Crystal & Symmetry & Case & expt. & Theory & Remark & Result \\
\hline
IrCeKO$_4$ & I4mm & - & - & PBEsol & doubtful & average DOS within approximately ±0.2 eV of the Fermi level 0.557 states/eV per atom; spin polarisation in the vicinity of the Fermi level 65.48 %; largest local spin magnetic moment μ$_{spin}$ 0.236 μB \\
CaCu5-type Pt$_5$Sr & - & - & - & rSCAN & - & average DOS within approximately ±0.2 eV of the Fermi level 0.532 states/eV per atom \\
Ga2PBi & R3m & -3% uniaxial strain along [0001], other dimensions held & - & PBE+D3 & - & average DOS within approximately ±0.2 eV of the Fermi level 0.136 states/eV per atom \\
NiFeBAs & Pm & at 6 GPa & - & PBEsol & - & average DOS within approximately ±0.2 eV of the Fermi level 0.552 states/eV per atom; spin polarisation in the vicinity of the Fermi level -21.56 %; largest local spin magnetic moment μ$_{spin}$ 0.794 μB \\
ZrN & Fm$\bar{3}$m & lattice fixed to that of InN & unstrained ZrN (Fm-3m): C11 = 471 GPa (295 K, neutron scattering), C12 = 88 GPa (295 K, neutron scattering); unstrained ZrN (cubic rocksalt, Fm-3m): shear modulus = 157 GPa; unstrained ZrN (fcc, Fm-3m): Young's modulus = 510 GPa & PBE & - & average DOS within approximately ±0.2 eV of the Fermi level 0.375 states/eV per atom; mean Fermi speed 9.366 10⁵ m/s; shear modulus (VRH average) 116.5 GPa; E$_{Hill}$ 282.2 GPa; C$_{11}$ 333.4 GPa; C$_{12}$ 77.59 GPa \\
RuO$_2$ & P4$_2$/mnm & - & - & r2SCAN & - & average DOS within approximately ±0.2 eV of the Fermi level 0.484 states/eV per atom \\
D019 SnFe$_3$ & - & +1% equibiaxial strain in (0001), other strain components zero & unstrained SnFe3 (P63/mmc): ordered moment = 2.27 μB (single crystal, for Fe, 2 K, SQUID saturation magnetisation per Fe) & PBE & - & average DOS within approximately ±0.2 eV of the Fermi level 0.616 states/eV per atom; spin polarisation in the vicinity of the Fermi level -4.61 %; largest local spin magnetic moment μ$_{spin}$ 2.384 μB; E$_{strain}$ 1.804 meV per atom; half-trace of the in-plane stress tensor (compression negative) 2.264 GPa \\
Sn & Pm$\bar{3}$m & - & - & LDA+SOC & doubtful & average DOS within approximately ±0.2 eV of the Fermi level 0.509 states/eV per atom \\